Calculations on GaAl4B3P8 [Cm] with r2SCAN yield an average volume per atom of 17.0 Å³ per atom. With PBEsol, we obtain for RbPtO$_{6}$I [P$\bar{3}$1m] an average volume per atom of 17.4 Å³ per atom. With r2SCAN, we obtain for LaNiO$_{3}$ [R$\bar{3}$c] an average volume per atom of 11.1 Å³ per atom. In experiments on it, the volume is 11.25 Å³/atom (diffraction). With MACE-MPA-0 (machine-learned potential), we obtain for AgGaSe2O8 [C2/m] (+1.2% uniaxial strain along [001]) an average volume per atom of 15.2 Å³ per atom. With SevenNet-0 (machine-learned potential), we obtain for Co5Fe2 [C2/m] an average volume per atom of 11.0 Å³ per atom. With EAM (force field), we obtain for FeCo$_{3}$Pt$_{3}$ [R3m] an average volume per atom of 12.7 Å³ per atom. With PBEsol, we obtain for Cd$_{6}$BeTe$_{7}$ [R3m] an average volume per atom of 32.6 Å³ per atom. Calculations on Cu$_{4}$Cl$_{2}$IBr [I$\bar{4}$] with PET-OMAD-S+D3(BJ) (machine-learned potential) yield an average volume per atom of 20.4 Å³ per atom. With r2SCAN+D3(BJ), we obtain for C$_{4}$H$_{4}$N$_{8}$O$_{2}$ [P2$_{1}$/c] (at 4.5 GPa) an average volume per atom of 8.4 Å³ per atom. In the lab, C4H4N8O2 (P21/c) at ambient pressure shows a volume of 10.03 Å³/atom (153 K, diffraction). With PET-OMat-S (machine-learned potential), we obtain for TiTa$_{2}$NiAl$_{8}$ [Pmm2] an average volume per atom of 15.5 Å³ per atom. With SevenNet-l3i5 (machine-learned potential), we obtain for LuSbO4 [P2/c] an average volume per atom of 12.7 Å³ per atom. With PET-OMat-S (machine-learned potential), we obtain for Ta$_{5}$Ti$_{3}$ [Im$\bar{3}$m] an average volume per atom of 17.7 Å³ per atom. With r2SCAN, we obtain for Ca$_{3}$Al$_{3}$Sn$_{2}$VO$_{14}$ [P321] an average volume per atom of 12.5 Å³ per atom. With PBEsol, we obtain for Sc$_{2}$InSe [R$\bar{3}$m] an average volume per atom of 21.7 Å³ per atom. With r2SCAN, we obtain for CeCu2Si2 [I4/mmm, tetragonal] (under an applied pressure of 4 GPa) an average volume per atom of 15.6 Å³ per atom. In the lab, CeCu2Si2 (I4/mmm) at ambient pressure shows a volume of 16.59 Å³/atom (198 K, diffraction). Calculations on C$_{2}$H$_{6}$Br$_{5}$SeTa [Cmc2$_{1}$] (at 4 GPa) with PET-OMat-S+D3(BJ) (machine-learned potential) yield an average volume per atom of 16.2 Å³ per atom.